Computed values

Task: estimate the DFT-PBE result for Li3Te3Tl (Pm-3m, cubic) (+0.5% biaxial strain in the (111) plane).
Answer: cell parameter a 6.032 angstrom, density 4.601 g cm⁻³, mean distance to the closest neighbouring atom 3.016 angstrom, shortest Tl–X distance (X in the first shell) 3.016 angstrom, maximum distance from Tl to its first-shell neighbors 3.016 angstrom and out-of-plane strain normal to (111) -0.672 %

Task: estimate the DFT-PBEsol result for C2TaZr (R-3m, rhombohedral) (-1.2% uniaxial strain along [0001]).
Answer: cell parameter a 3.217 angstrom, c lattice constant 15.61 angstrom, density 10.54 g cm⁻³, mean distance to the closest neighbouring atom 2.249 angstrom, shortest Zr–X distance (X in the first shell) 2.309 angstrom and maximum distance from Zr to its first-shell neighbors 2.309 angstrom

Task: estimate the PBE+D3(BJ) result for S8Se2Sn3V2 (P3m1, trigonal) (+3% biaxial strain in the (0001) plane).
Answer: cell parameter a 3.664 angstrom, c lattice constant 27.48 angstrom, density 4.535 g cm⁻³, mean distance to the closest neighbouring atom 2.541 angstrom, shortest Sn–X distance (X in the first shell) 2.579 angstrom and maximum distance from Sn to its first-shell neighbors 2.682 angstrom

Task: estimate the DFT (r2SCAN) result for MoNb2Ru9 (P4/mmm, tetragonal) (at 6 GPa).
Answer: cell parameter a 3.832 angstrom, c lattice constant 11.53 angstrom, density 11.68 g cm⁻³, mean distance to the closest neighbouring atom 2.692 angstrom, shortest Ru–X distance (X in the first shell) 2.677 angstrom and maximum distance from Ru to its first-shell neighbors 2.760 angstrom

Q: What does DFT (LDA) give for Ge2MnNi2 (Cmcm, orthorhombic) (-3% biaxial strain in the (100) plane) (remark: doubtful)?
A: The cell parameter a is 4.074 angstrom, the length of lattice vector b is 6.470 angstrom, the c lattice constant is 9.328 angstrom, the density is 8.579 g cm⁻³, the mean distance to the closest neighbouring atom is 2.284 angstrom and the shortest Mn–X distance (X in the first shell) is 2.457 angstrom.

Q: What does DFT (LDA) give for Li2PdPtZn4 (R-3m, rhombohedral)?
A: The cell parameter a is 4.204 angstrom, the c lattice constant is 20.56 angstrom, the density is 9.132 g cm⁻³, the mean distance to the closest neighbouring atom is 2.563 angstrom, the shortest Pd–X distance (X in the first shell) is 2.566 angstrom and the maximum distance from Pd to its first-shell neighbors is 2.571 angstrom.

Q: What does DFT-PBEsol give for InNbO4 (P-4m2, tetragonal)?
A: The cell parameter a is 3.504 angstrom, the c lattice constant is 5.449 angstrom, the density is 6.742 g cm⁻³ and the mean distance to the closest neighbouring atom is 2.019 angstrom.

Q: What does DFT-PBE give for ordered Hf0.25Ti0.75O2 (Cmmm, orthorhombic) (+2% uniaxial strain along [100])?
A: The cell parameter a is 6.755 angstrom, the length of lattice vector b is 6.678 angstrom, the c lattice constant is 6.037 angstrom, the density is 5.489 g cm⁻³, the mean distance to the closest neighbouring atom is 1.975 angstrom and the shortest Ti–X distance (X in the first shell) is 1.962 angstrom.

Q: What does DFT (r2SCAN) give for Lu3Ni4Sb4Y (P-43m, cubic) (at 9 GPa)?
A: The cell parameter a is 6.100 angstrom, the density is 9.773 g cm⁻³, the mean distance to the closest neighbouring atom is 2.635 angstrom, the shortest Lu–X distance (X in the first shell) is 2.635 angstrom, the maximum distance from Lu to its first-shell neighbors is 2.635 angstrom and the volumetric change is -7.117 %.

Q: What does DFT-PBEsol give for ThCo3 (R-3m) (+0.5% biaxial strain in the (0001) plane)?
A: The cell parameter a is 4.913 angstrom, the c lattice constant is 24.38 angstrom, the density is 11.99 g cm⁻³, the mean distance to the closest neighbouring atom is 2.521 angstrom, the shortest Th–X distance (X in the first shell) is 2.834 angstrom and the maximum distance from Th to its first-shell neighbors is 3.362 angstrom.
Experimentally, unstrained ThCo3 (PuNi3 type, R-3m) has a = 5.038, c = 24.64 Å.

Task: estimate the DFT (r2SCAN) result for Cd5S3Se3Zn (P3m1, trigonal) (-0.5% biaxial strain in the (0001) plane).
Answer: cell parameter a 4.163 angstrom, c lattice constant 20.77 angstrom, density 5.116 g cm⁻³, mean distance to the closest neighbouring atom 2.527 angstrom, shortest Cd–X distance (X in the first shell) 2.535 angstrom and maximum distance from Cd to its first-shell neighbors 2.650 angstrom

Q: What does DFT-PBE give for Ca2Mn6P5 (I4/mmm, tetragonal)?
A: The cell parameter a is 3.769 angstrom and the c lattice constant is 27.36 angstrom.

Q: What does DFT-PBEsol give for a freestanding sheet of GeSbScTe4?
A: The cell parameter a is 4.143 angstrom, the mean distance to the closest neighbouring atom is 2.902 angstrom and the z_max − z_min of the atomic positions is 10.50 angstrom.

Task: estimate the PBE+U result for filled skutterudite As12Fe4Gd.
Answer: cell parameter a 8.342 angstrom
Experimentally, it has a = 8.302 Å (filled skutterudite, polycrystal, powder X-ray diffraction).

Q: What does DFT-PBE give for ordered Cd0.5Zn0.5PtF6 (P-1, triclinic)?
A: The cell parameter a is 5.201 angstrom, the length of lattice vector b is 5.596 angstrom, the c lattice constant is 9.200 angstrom, the density is 5.836 g cm⁻³, the mean distance to the closest neighbouring atom is 1.990 angstrom and the shortest Cd–X distance (X in the first shell) is 2.250 angstrom.

Q: What does DFT-PBEsol give for Cr5I4P4 (P3m1, trigonal) (+3% biaxial strain in the (0001) plane)?
A: The cell parameter a is 7.501 angstrom, the c lattice constant is 5.743 angstrom, the density is 5.291 g cm⁻³, the mean distance to the closest neighbouring atom is 2.471 angstrom, the shortest Cr–X distance (X in the first shell) is 2.333 angstrom and the maximum distance from Cr to its first-shell neighbors is 2.756 angstrom.

Task: estimate the DFT-PBE result for ordered K0.75Na0.25Au2 (P3m1, trigonal).
Answer: cell parameter a 5.745 angstrom, c lattice constant 9.735 angstrom, density 10.24 g cm⁻³ and mean distance to the closest neighbouring atom 3.039 angstrom

Task: estimate the DFT-PBEsol result for NbP (I41md).
Answer: cell parameter a 3.319 angstrom, c lattice constant 11.29 angstrom, density 6.617 g cm⁻³ and mean distance to the closest neighbouring atom 2.518 angstrom
Experimentally, it has a = 3.335, c = 11.379 Å (non-centrosymmetric tetragonal, 300 K, powder XRD) and a density of 6.5 g/cm³ (tetragonal, 298 K).

Task: estimate the DFT-PBE result for CuAu-ordered In0.5Ga0.5P (-2% biaxial strain in the (001) plane).
Answer: cell parameter a 3.961 angstrom, c lattice constant 5.870 angstrom, density 4.444 g cm⁻³, mean distance to the closest neighbouring atom 2.430 angstrom, shortest P–X distance (X in the first shell) 2.394 angstrom and maximum distance from P to its first-shell neighbors 2.540 angstrom

Q: What does DFT-PBEsol give for InGaPAs (R3m)?
A: The cell parameter a is 4.080 angstrom, the c lattice constant is 20.00 angstrom, the density is 5.019 g cm⁻³ and the mean distance to the closest neighbouring atom is 2.427 angstrom.

Q: What does DFT-PBEsol give for a freestanding sheet of MoS2?
A: The cell parameter a is 3.140 angstrom, the mean distance to the closest neighbouring atom is 2.391 angstrom, the z_max − z_min of the atomic positions is 3.119 angstrom, the shortest Mo–X distance (X in the first shell) is 2.391 angstrom and the maximum distance from Mo to its first-shell neighbors is 2.391 angstrom.

Q: What does PBE+D3(BJ) give for Sn3S5Se (P3m1) (at 1 GPa)?
A: The cell parameter a is 3.683 angstrom, the c lattice constant is 17.09 angstrom, the density is 4.925 g cm⁻³, the mean distance to the closest neighbouring atom is 2.595 angstrom, the shortest Sn–X distance (X in the first shell) is 2.582 angstrom and the maximum distance from Sn to its first-shell neighbors is 2.680 angstrom.

Q: What does DFT-PBEsol give for Au2CuSn3 (P-3m1, trigonal)?
A: The cell parameter a is 4.268 angstrom, the c lattice constant is 16.04 angstrom, the density is 10.68 g cm⁻³, the mean distance to the closest neighbouring atom is 2.702 angstrom, the shortest Au–X distance (X in the first shell) is 2.591 angstrom and the maximum distance from Au to its first-shell neighbors is 2.843 angstrom.

Task: estimate the DFT-PBE result for Cr2KO3Rb (R-3m, rhombohedral) (at 3 GPa).
Answer: cell parameter a 5.921 angstrom, c lattice constant 14.67 angstrom, density 3.093 g cm⁻³, mean distance to the closest neighbouring atom 2.156 angstrom and mean Cr-site bond distance (CN = 3) 1.830 angstrom